DFT results

crystal  space group  case  functional  remark  result  experiment
hafnium copper germanide Hf2CuGe2  #12  (001) slab, 8.6 Å thick layer  r²SCAN  -  near-Fermi-level density of states (DOS, window half-width ≈ 0.2 eV) 0.622 states/eV per atom  -
scandium indium tin carbide Sc4InSnC2  #187  -  GGA-PBEsol  -  near-Fermi-level density of states (DOS, window half-width ≈ 0.2 eV) 0.481 states/eV per atom; arithmetic mean of the Voigt and Reuss shear moduli 61.94 GPa; modulus of elasticity (Hill average) 152.6 GPa; elastic constant C11 194.0 GPa; elastic constant C12 61.47 GPa; elastic constant C13 39.93 GPa  -
NbRuCu  I4mm  (110) surface, 11.4 Å film  GGA-PBEsol  -  near-Fermi-level density of states (DOS, window half-width ≈ 0.2 eV) 0.636 states/eV per atom  -
CsCl-type CaPd  Pm-3m  (110) surface, 14.7 Å film  r²SCAN-L  -  near-Fermi-level density of states (DOS, window half-width ≈ 0.2 eV) 0.383 states/eV per atom  -
Au3Sb2  -  (0001) film, about 8 Å thick, with Ni for the outermost Au  PBEsol+SOC  -  near-Fermi-level density of states (DOS, window half-width ≈ 0.2 eV) 0.713 states/eV per atom  -
Ag4Al3  Cm  (010) surface, 5.9 Å film  HSE  -  near-Fermi-level density of states (DOS, window half-width ≈ 0.2 eV) 0.295 states/eV per atom  -
Ti-Ir-Rh compound Ti4IrRh  #123  (101) slab, 8.7 Å thick layer  SG4  -  near-Fermi-level density of states (DOS, window half-width ≈ 0.2 eV) 0.904 states/eV per atom  -
RuCoGaGe  F-43m  -  r²SCAN+rVV10  -  near-Fermi-level density of states (DOS, window half-width ≈ 0.2 eV) 0.413 states/eV per atom; avg. Fermi velocity v_F 2.773 10⁵ m/s  -
La-Pt-Au-Ga compound LaPtAuGa2  #129  (110) slab, 8.7 Å thick layer  r²SCAN  doubtful  near-Fermi-level density of states (DOS, window half-width ≈ 0.2 eV) 0.604 states/eV per atom  -
tantalum niobium tungsten carbide TaNb2WC4  #160  (11-20) slab, 4.7 Å thick layer  GGA-PBEsol  -  near-Fermi-level density of states (DOS, window half-width ≈ 0.2 eV) 0.576 states/eV per atom  -
fcc Co  -  -  LDA  -  near-Fermi-level density of states (DOS, window half-width ≈ 0.2 eV) 1.170 states/eV per atom; avg. Fermi velocity v_F 3.670 10⁵ m/s; spin polarisation near the Fermi level -70.08 %; largest on-site spin moment 1.620 μB  Co (cubic close-packed (fcc), nanocrystalline, Fm-3m): ordered moment = 1.8 μB (film, 21.6 nm, for Co, 300 K, SQUID magnetometry)
palladium silicide Pd2Si  #225  (311) slab, 11.9 Å thick layer  HISS  -  near-Fermi-level density of states (DOS, window half-width ≈ 0.2 eV) 0.243 states/eV per atom  -
Mg-La-Al compound MgLa3Al2  #123  -  HSE  -  near-Fermi-level density of states (DOS, window half-width ≈ 0.2 eV) 0.578 states/eV per atom  -
kotulskite (PdTe)  -  (11-20) slab, 8.3 Å thick layer  r²SCAN+rVV10  -  near-Fermi-level density of states (DOS, window half-width ≈ 0.2 eV) 0.503 states/eV per atom  -
Y-Rh-Ga-Sn compound Y3RhGa3Sn2  #189  (10-10) slab, 12.4 Å thick layer  LDA  -  near-Fermi-level density of states (DOS, window half-width ≈ 0.2 eV) 0.489 states/eV per atom  -
tungsten indium oxide WInO4  #65  (010) slab, 14.1 Å thick layer  HSE  -  near-Fermi-level density of states (DOS, window half-width ≈ 0.2 eV) 0.241 states/eV per atom  -